Calculated properties

## Mg3Au2Zn intermetallic (Cmmm)
PET-OMat-S (machine-learned potential) results
formation energy: -0.45 eV per atom

## SnGe4Si (Imm2)
MACE-MPA-0 (machine-learned potential) results
formation energy: 0.05 eV per atom

## gallium aluminum antimonide (Ga5AlSb6) (P31m)
AM05 results
remark: doubtful: it includes the strain energy of another functional's geometry
formation energy: -0.13 eV per atom

## barium niobium oxide (Ba2Nb2O7) (C2/m)
PBEsol results
formation energy: -2.94 eV per atom

## BaCa2LaCu intermetallic (P4/mmm)
optB88-vdW results
remark: doubtful: it includes the strain energy of another functional's geometry
formation energy: -0.01 eV per atom

## ZnHg4S4Te (I-4)
PBEsol results
formation energy: -0.29 eV per atom

## magnesium gold sulfide (MgAu2S4) (I41/a)
WC results
remark: doubtful: it includes the strain energy of another functional's geometry
formation energy: -0.43 eV per atom

## Be3ZnS3Se (P3m1)
r²SCAN+SOC results
formation energy: -1.06 eV per atom

## NaRbSeO4 (I-4)
r2SCAN results
formation energy: -1.49 eV per atom

## LiCdSBr (P3m1)
r2SCAN results
formation energy: -1.28 eV per atom

## Ni2CuAl (P4/mmm)
HSE06 results
remark: doubtful: it includes the strain energy of another functional's geometry
formation energy: -0.39 eV per atom
experiment: Ni2CuAl (alloy, Pm-3m): formation enthalpy -155.6 kJ/mol (high-temperature direct reaction calorimetry)

## indium hydride (InH3) (Immm)
RPA@r²SCAN results
formation energy: 0.47 eV per atom

## lead iron niobium oxide (Pb3FeNb2O9) (P-3m1)
r2SCAN results
formation energy: -2.05 eV per atom

## Cs3TlIn2O6 (C2/m)
r2SCAN results
formation energy: -1.44 eV per atom

## MnGaSn intermetallic (I4mm)
RPA@PBEsol results
remark: not the ground state; doubtful: it includes the strain energy of another functional's geometry
formation energy: 0.10 eV per atom

## LaIr3B2 (P6/mmm)
HSE06 results
remark: doubtful: it relaxed to a cell whose proportions differ from the given one's by over 8%
formation energy: -0.80 eV per atom

## WRh intermetallic (Pmma)
HSE06 results
formation energy: -0.19 eV per atom

## Pb4SiGe3 (P3m1)
optB88-vdW results
formation energy: 0.31 eV per atom

## gallium aluminum antimonide (Ga5Al3Sb8) (R3m)
r²SCAN+rVV10 results
remark: doubtful: it includes the strain energy of another functional's geometry
formation energy: -0.21 eV per atom

## Mg3Y6CuNi2 (Cmmm)
r2SCAN results
formation energy: -0.22 eV per atom

## tin silicide (SnSi9) (I-4)
r2SCAN results
formation energy: 0.04 eV per atom

## strontium gold antimonide (Sr2AuSb) (Fm-3m)
LDA results
formation energy: -0.96 eV per atom

## aluminum indium oxide (AlIn3O6) (R3)
LDA results
remark: doubtful: it includes the strain energy of another functional's geometry
formation energy: -2.28 eV per atom

## Sb2O2Se (I4/mmm)
optB88-vdW results
formation energy: -0.98 eV per atom

## Ca2MgF6 (I4/mmm)
PBEsol+D3(BJ) results
formation energy: -3.69 eV per atom

## KTl3Br4 (Pm-3m)
LDA results
formation energy: -1.22 eV per atom

## ScAg5 intermetallic (P-62m)
r²SCAN+SOC results
formation energy: -0.11 eV per atom

## cadmium scandium indium nitride (CdSc2InN) (P4/mmm)
r2SCAN results
formation energy: -0.80 eV per atom

## In4SbBi3 (P-43m)
rSCAN results
formation energy: -0.12 eV per atom

## Hf2MoIn (P4/mmm)
optB86b-vdW results
formation energy: -0.23 eV per atom

## zirconium titanium sulfide (Zr3TiS8) (R-3m)
PBEsol results
formation energy: -1.52 eV per atom

## SrCaSn2Te3S (Pm)
PBEsol results
formation energy: -1.00 eV per atom